Computed values

Calculations on Mn2Sr7O11 in I4/mmm with r2SCAN meta-GGA yield a net moment of 0.0 μB/atom.

With r2SCAN meta-GGA, we obtain for KPF6 in Cmc21 a net moment of 0.0 μB/atom.

With GGA-PBE, we obtain for KSrSb in Pnma a net moment of 0.0 μB/atom.

With r2SCAN meta-GGA, we obtain for K2InH6B in P21/m a net moment of 0.0 μB/atom.

Calculations on HfCrB4 in Cmmm with GGA-PBE yield a net moment of 0.0 μB/atom.

With r2SCAN meta-GGA, we obtain for scheelite TaGdO4 a net moment of 0.0 μB/atom. In the lab, TaGdO4 (C2/c) shows a saturation moment per atom of 1.147 μB (powder, saturating magnetisation at 2 K and 9 T).

Calculations on T2-W5SiB2 with r2SCAN meta-GGA yield a net moment of 0.0 μB/atom.

Calculations on PdPbF4 in I4/mcm with r2SCAN meta-GGA yield a net moment of 0.0 μB/atom.

Calculations on HgAgF7 in Imma with GGA-PBE yield a net moment of 0.0 μB/atom.

With r2SCAN meta-GGA, we obtain for tetragonal perovskite ZrSrO3 a net moment of 0.0 μB/atom.

With r2SCAN meta-GGA, we obtain for In2BaAs2 in P21/m a net moment of 0.0 μB/atom.

With r2SCAN meta-GGA, we obtain for MnTi3N4 in Pm-3m a net moment of 0.4 μB/atom.

With r2SCAN+rVV10, we obtain for V2SI2 in I4/mmm a net moment of 0.0 μB/atom.

Calculations on SnCdNa2S4 in I-4 with r2SCAN meta-GGA yield a net moment of 0.0 μB/atom.

With HSE06 hybrid DFT, we obtain for Rb2SrGe4 in R3m a net moment of 0.0 μB/atom.

With r2SCAN meta-GGA, we obtain for Ni3Ta3Si2B in P-62m a net moment of 0.0 μB/atom.

With GGA-PBE, we obtain for TiK4Se4 in P-421c a net moment of 0.0 μB/atom.

With r2SCAN meta-GGA, we obtain for Be4NbHf in F-43m a net moment of 0.4 μB/atom.

Calculations on NiReV2 in Fm-3m with r2SCAN meta-GGA yield a net moment of 0.7 μB/atom.

Calculations on ZnAg2SiO4 in Pc with r2SCAN meta-GGA yield a net moment of 0.0 μB/atom.

With r2SCAN+U, we obtain for Mn3(BO3)2 in R-3 a net moment of 0.0 μB/atom.

With GGA-PBE, we obtain for Ti4MoAl3 in R-3m a net moment of 0.0 μB/atom.

With r2SCAN+D4, we obtain for Ge2H3Cl2 in R3 a net moment of 0.0 μB/atom.

With r2SCAN+rVV10, we obtain for CdHg2Cs2Te4 in Ibam a net moment of 0.0 μB/atom.